Simulation summary

Calculations on CdP2 in Pna21 (+1.2% biaxial strain in the (001) plane) with PBEsol yield a volume of 23.1 Å³/atom. In the lab, unstrained CdP2 (Pna21) shows a volume of 23.07 Å³/atom (diffraction).
Calculations on Pb6CdSe7 in I4/mmm (+1% biaxial strain in the (110) plane) with GFN1-xTB (tight binding) yield a volume of 26.6 Å³/atom.
Calculations on chalcopyrite AgFeSe₂ with PBEsol yield a volume of 22.6 Å³/atom.
With r2SCAN, we obtain for HfCuGa₅ in P4/mmm a volume of 16.6 Å³/atom.
With HSE06, we obtain for Ta₂Se₃ in P2₁/m (+1.2% biaxial strain in the (100) plane) a volume of 20.3 Å³/atom.
Calculations on ordered Sn₀.₅Ge₀.₅C₂ in P3m1 with HSE06 yield a volume of 10.9 Å³/atom.
With PET-OMAD-S (machine-learned potential), we obtain for KHg₂InSe₄ in I222 a volume of 30.2 Å³/atom.
Calculations on TlSbF4 in C2 (+1% biaxial strain in the (001) plane) with HSE06 yield a volume of 22.1 Å³/atom. In the lab, unstrained TlSbF4 (P21/c) shows a volume of 18.04 Å³/atom (diffraction).
With HSE06, we obtain for RbTaAs₂ in I4̄2d a volume of 36.1 Å³/atom.
With r2SCAN, we obtain for Na₃CdF₆ in R3 a volume of 14.0 Å³/atom.
Calculations on Rb2Li2Cd2SeS3 in C2 with r2SCAN yield a volume of 25.1 Å³/atom.
Calculations on ZrSi₂C₃ in Pmm2 with PET-MAD-S 1.6 (machine-learned potential) yield a volume of 12.2 Å³/atom.
Calculations on TiMo₂S₅Se in P3m1 with r²SCAN+D3(BJ) yield a volume of 18.6 Å³/atom.
With HSE06, we obtain for Mg₄Te₃O in P4̄3m a volume of 26.2 Å³/atom.
Calculations on RbBaHgSb in F4̄3m with PBEsol yield a volume of 35.8 Å³/atom.
Calculations on SrBiAsO₆ in P312 (+2.4% biaxial strain in the (0001) plane) with PBEsol yield a volume of 14.6 Å³/atom.
With BEEF-vdW, we obtain for Rb2ZnGeSe4 in I-42m (-2% biaxial strain in the (100) plane) a volume of 29.6 Å³/atom.
With AM05, we obtain for RhGaS in Pmn2₁ (+2% uniaxial strain along [010]) a volume of 16.0 Å³/atom.
Calculations on K₂SiH₆ (potassium hexahydridosilicate) in Fm3̄m with r²SCAN0 yield a volume of 12.8 Å³/atom.
Calculations on BaV₂O₆ (barium metavanadate) in C2/m with HSE06 yield a volume of 17.9 Å³/atom.
With MACE-MPA-0 (machine-learned potential), we obtain for TaGe₂ (tantalum digermanide) in I4/mmm a volume of 16.6 Å³/atom. As measured, TaGe2 (P6222) has a volume of 15.79 Å³/atom (diffraction).
With PBEsol, we obtain for Ag₂NiSnS₄ in Fmm2 a volume of 21.1 Å³/atom.
With r²SCAN-L, we obtain for AgAu in P4/nmm a volume of 17.9 Å³/atom.
With HSE06, we obtain for In₃AlSb₂As₂ in R3m (-1.2% biaxial strain in the (0001) plane) a volume of 29.7 Å³/atom.